Calculated properties

triclinic SbB3S6 (P-1) / HSE06 hybrid DFT / computed energy band gap 3.35 eV
KMoF4 (Immm) / r2SCAN meta-GGA / maximum on-site magnetic moment 1.11 μB / μ_0M_s 0.00 T / energy of the lowest non-ferromagnetic order relative to the ferromagnetic state -164 meV per magnetic atom
hexagonal TiNiGa (P6_3/mmc) / r2SCAN meta-GGA (remark: the magnetic order is undecided) / net magnetic moment μ 0.19 μB/atom
tetragonal YCoP (I4_1md), no spin / r2SCAN meta-GGA / volume per atom 16.6 Å^3/atom
hexagonal TlYO2 (P6_3/mmc) / DFT (PBE) / volume per atom 17.2 Å^3/atom
monoclinic AgCoF5 (C2/c) / r2SCAN meta-GGA / crystal density 4.53 g/cm3 / E_hull (compound itself excluded from the hull) 0 meV atom⁻¹ / crystal binding energy relative to isolated atoms 3.52 eV atom⁻¹
hexagonal Zr5ZnSb3 (P6_3/mcm) / r2SCAN meta-GGA / energy released on H2 uptake 0.95 eV per molecule / relative mass taken up as H2 in the first step 0.74 %
monoclinic NaNi3O6 (Cm) / r²SCAN+U / net magnetic moment μ 0.10 μB/atom
trigonal thallous nitrite (TlNO2) (P3_121) / r²SCAN+rVV10 / shear modulus μ 12 GPa / Young's modulus E 31 GPa
rhombohedral Ti2Cu5In (R-3m) / r2SCAN meta-GGA / net magnetic moment μ 0.00 μB/atom
CsFe(SO4)2 (P-3) / r²SCAN+U / computed smallest direct gap 2.60 eV
RbAuTe (Pmma) / HSEsol / volume per atom 35.9 Å^3/atom; vs lab value: volume = 36.20 Å³/atom (diffraction)
grattarolaite (Fe3O3(PO4)), element: Fe / PBEsol+U+V (U and V by linear response) / largest atomic magnetic moment from PBEsol+U+V 3.76 μB
orthorhombic LuZnAl (Imma) / DFT (PBE) / volume per atom 18.9 Å^3/atom
NiAs-type manganese bismuthide, transition: Curie / PBE force theorem, Monte Carlo / magnetic ordering temperature TC (force theorem) 619 K; vs lab value: Curie temperature = 630 K (hexagonal)
orthorhombic LuHf2TaO8 (Cmc2_1) / r2SCAN meta-GGA / computed smallest direct gap 4.48 eV
Sm7Tl6Si2 (Cmmm) / r2SCAN meta-GGA / volume per atom 26.8 Å^3/atom
tetragonal SrCuSF (P4/nmm), gap: HSE06, wavelength: 589, thickness: 500 / an independent-particle absorption spectrum (r²SCAN+rVV10, shifted to HSE06's gap) / constringence 15.4
tetragonal KLaCo2O5 (P4/mmm) / r²SCAN+U / formation energy -1.98 eV atom⁻¹
SrGeOSe2 (P212121) / r2SCAN meta-GGA / net magnetic moment μ 0.00 μB/atom
orthorhombic CsCuBr2 (Cmcm) / r2SCAN meta-GGA / formation energy -1.18 eV atom⁻¹
monoclinic CrReO4 (C2/m) / r²SCAN+U / volume per atom 10.3 Å^3/atom; vs lab value: volume = 10.23 Å³/atom (diffraction)
tetragonal Rb2VBr4 (I4/mmm) / r²SCAN+U+rVV10 / formation energy -1.65 eV atom⁻¹
orthorhombic MnIrP (Pnma) / r²SCAN with spin-orbit coupling, self-consistent / magnetic anisotropy constant K (r²SCAN, self-consistent) 0.51 MJ/m³ / magnetocrystalline anisotropy energy (MAE) per magnetic atom from self-consistent r²SCAN calculations 0.132 meV
tetragonal YBe2Si2 (I4/mmm) / r2SCAN meta-GGA / net magnetic moment μ 0.00 μB/atom
orthorhombic Li2Cu3SiP (Cmcm) / r2SCAN meta-GGA / formation energy -0.24 eV atom⁻¹
tetragonal TbPd2Cd4 (I4/mmm) / r2SCAN meta-GGA / formation energy -0.36 eV atom⁻¹
rhombohedral HfCo2Ni3 (R3m), double counting: fixed, kelvin: 600 / PBEsol+DMFT at 600 K with a fixed double counting / percentage of magnetic-ion-derived states at the poorer edge of the DMFT gap Eg, reported as 0 if Eg is zero or set by a wide band 0.0 % / DMFT average long-lived local moment per Co atom 1.0 μB
trigonal lithium aluminium oxide (LiAlO2) (P3_121) / r2SCAN meta-GGA / computed smallest direct gap 5.70 eV
tetragonal Sr2FeSnO6 (P4/mmm) / r2SCAN meta-GGA / formation energy -2.34 eV atom⁻¹
monoclinic Na2WTcO6 (C2/m) / HSE06 hybrid DFT / maximum on-site magnetic moment 1.59 μB / μ_0M_s 0.00 T / energy of the lowest non-ferromagnetic order relative to the ferromagnetic state -121 meV per magnetic atom
tetragonal Li5Mg4SiAs3 (P-42m) / r2SCAN meta-GGA / net magnetic moment μ 0.00 μB/atom